Crystal  Symmetry  System  Method  Volume per atom [A^3/atom]  experiment
Ga3Al2As4Sb  R3m  -0.8% biaxial strain in the (0001) plane  GFN1-xTB (tight binding)  24  -
Zn3Hg3S5Se  P3m1  +1% biaxial strain in the (0001) plane  Stillinger-Weber (force field)  23  -
C15 CaPd2  Fd-3m  -  DFT-PBEsol  18  -
Fe4Co3Ni intermetallic  I4/mmm  -1.2% biaxial strain in the (100) plane  DFT-PBE  11  -
Cd7S3Se2Te2  Imm2  -0.5% biaxial strain in the (010) plane  Stillinger-Weber (force field)  28  -
GaInAsSb  Pmm2  -  WC  28  -
lanthanum bismuth antimonide La2BiSb3  Aem2  -1% biaxial strain in the (001) plane  DFT-PBEsol  30  -
MgV2O6 (magnesium metavanadate)  Fm-3m  -  DFT-PBE  11  MgV2O6 (C2/m): volume = 11.28 Å³/atom (diffraction)
HgSiO3  C2/m  at 4 GPa  DFT-PBE  12  -
AlGa6As6Sb  Cm  at 4 GPa  DFT (LDA)  22  -
Ta2CSi  R-3m  -  DFT-PBE  14  -
CuMnO2  P-1  at 4.5 GPa  DFT-r2SCAN  11  CuMnO2 (C2/m) at ambient pressure: volume = 11.38 Å³/atom (diffraction)